| Crystal | Space group | System | Functional | Remark | top zone-centre optical mode [1/cm] | measured |
|---|---|---|---|---|---|---|
| EuAgTeF | P4/nmm | - | r²SCAN | without LO-TO splitting | 257 | - |
| TiVGe | Pmm2 | - | SevenNet-0 (machine-learned potential) | doubtful: it relaxed to a cell whose proportions differ from the given one's by over 8%; without LO-TO splitting | 272 | - |
| B1 SrO | - | biaxial ε_∥ = +0.8%, (001) plane | r²SCAN+D3(BJ)-ATM | without LO-TO splitting | 231 | unstrained SrO (Fm-3m): highest zone-centre phonon 224.2 cm⁻¹ (TO mode) |
| Au2CdSiS4 | Pmn2_1 | - | PET-MAD-S 1.6 (machine-learned potential) | without LO-TO splitting | 505 | - |
| B3AlP2Sb2 | P3m1 | - | GGA-PBEsol | without LO-TO splitting | 769 | - |
| RbLiCdO2 | P3m1 | - | GGA-PBEsol | without LO-TO splitting | 496 | - |
| SrPdSb | P-6m2 | uniaxially strained by +2% along [1-100] | r²SCAN | without LO-TO splitting | 187 | - |
| Rb2HfCl2I4 | C2/m | - | HSE | without LO-TO splitting | 288 | - |